Within r²SCAN+rVV10, Bi2SF4 (space group P-3m1) is found to have a shear modulus of 12 GPa and a Young's modulus of 32 GPa.
BaSiO3 (space group P212121) was studied in r²SCAN+rVV10, where its shear modulus equals 32 GPa and its Young's modulus equals 82 GPa.
CaMn(BO3)2 (space group R-3) was studied in r²SCAN+rVV10, where its shear modulus equals 72 GPa and its Young's modulus equals 184 GPa.
CrTiO5 (space group Pnma) was studied in r²SCAN+U, where its shear modulus equals 31 GPa and its Young's modulus equals 74 GPa.
As measured, FeRh (Pm-3m) has a Young's modulus of 170 GPa (measured Young's modulus). Within r2SCAN, B2 FeRh (space group Pm-3m) is found to have a shear modulus of 86 GPa and a Young's modulus of 229 GPa.
Within r²SCAN+rVV10, LiCuCdSiSe2S2 (space group C2) is found to have a shear modulus of 22 GPa and a Young's modulus of 57 GPa.
Within r²SCAN+rVV10, Al4BiSb3 (space group P-43m) is found to have a shear modulus of 31 GPa and a Young's modulus of 77 GPa.
BaLaYSnOS (space group P4/mmm) was studied in r²SCAN+rVV10, where its shear modulus equals 37 GPa and its Young's modulus equals 92 GPa.